Simulation summary

[r2SCAN] Hf3ZrC3N [Pmmm, orthorhombic]: calculated band-gap energy = 0.0 eV
[revPBE] TiZr2O6 [Immm] (remark: doubtful): hole effective mass mh* harmonically averaged over directions = 0.674 m_0
[HSE06] InScNP [P3m1, trigonal], +1.5% biaxial strain in the (0001) plane: calculated band-gap energy = 1.7 eV
[PBE] MoReS4, two-dimensional (2D) nanosheet, +0.8% biaxial strain in its plane: work function Φ = 4.4 eV
[PBEsol] 4H-SiC [P63mc], -2.4% biaxial strain in the (0001) plane: unit-cell parameter a = 3.008 Å, cell parameter along the c axis = 10.13 Å, mass density = 3.355 g/cm³, average nearest-neighbor distance = 1.853 Å, shortest Si nearest-neighbour distance = 1.853 Å, longest Si bond length in the first coordination shell = 1.888 Å [experimental value: unstrained SiC (4H, P63mc): a = 3.08 Å (may contain about 1 at% Al, X-ray diffraction), density 3.2 g/cm³]
[PET-OMAD-S (machine-learned potential)] Sr3ZrHfTiO9 [Amm2, orthorhombic], +1.5% biaxial strain in the (100) plane: E(ε) − E(0) = 5.767 meV/atom, mean in-plane stress (negative in compression) = 4.538 GPa
[rigid-ion Morse (force field)] reidite (ZrSiO4) [I41/a], -2% biaxial strain in the (100) plane: cell volume per atom = 10 Å^3/atom [experimental value: unstrained ZrSiO4 (I41/a): volume 9.81 Å³/atom (diffraction)]
[LDA] Sn3S5Se [P3m1, trigonal], -0.75% biaxial strain in the (0001) plane: E(ε) − E(0) = 1.148 meV/atom, mean in-plane stress (negative in compression) = -1.140 GPa